Calculated properties

formula, symmetry, system, theory, theoretical bandgap [eV], measured
MgZn4S4Se, R3m, +3% uniaxial strain along [0001], DFT-PBE, 1.5, -
As1 Li1 O2, R-3m, -, HSE06@PBE, 2.1, -
ordered CdS0.5Se0.5, P3m1, "-4.5% (0001) biaxial strain, out-of-plane dimension fixed", LAK, 1.7, -
wurtzite CdS, -, -, GW (G0W0 from PBEsol), 2.0, band gap 2.42 eV
Al1 Cr2 Se6 Ta1, R3, -, DFT-PBE, 0.0, -
trigonal Te, P3121, +0.75% biaxial strain in the (11-20) plane, DFT (LDA), 0.0, unstrained Te (P3121): band gap 0.33 eV (0 K)
O3 Sc1 Y1, P6_3/mmc, P = 9 GPa, DFT-PBEsol, 3.3, "O3 Sc1 Y1 (phase not stated): band gap 5.8 eV (film, co-sputtered on Ge)"
O5 Ta2, Cmmm, +1.5% strain applied along the [010] axis, PBE0@PBE, 4.7, unstrained O5 Ta2 (phase not stated): band gap 4.0 eV
ZrI4, P2/c, -2.4% uniaxial strain along [100], DFT-HSE06, 2.6, -
ordered Ga0.25Al0.75As, Pm, [001]–[100] shear strain: +0.75%, DFT (LDA), 0.9, "unstrained Ga0.25Al0.75As (alloy, F-43m): band gap 2.0 eV (300 K, indirect, Schottky barrier photoresponse)"
TaNbSe8, P422, +0.8% biaxial strain in the (001) plane, DFT-PBE, 0.0, -
cubic BaTiO3, -, -, WC, 1.7, "band gap 3.41 eV (thermal gap from high-temperature equilibrium conductivity (above 600 C), conductivity minimum vs PO2)"